Simulation summary

compound & space group & theory & density [g/cm³] & average nearest-neighbour interatomic distance [Å] & cell parameter a [Å] & cell parameter along the c axis [Å] & mean Li-site bond distance (CN = 6) [Å] & measured \\
\hline
rhombohedral lithium antimonate & R$\bar{3}$, No. 148 & PBEsol & 5.154 & 2.004 & 5.225 & 14.45 & 2.241 & c = 14.57 Å (powder) \\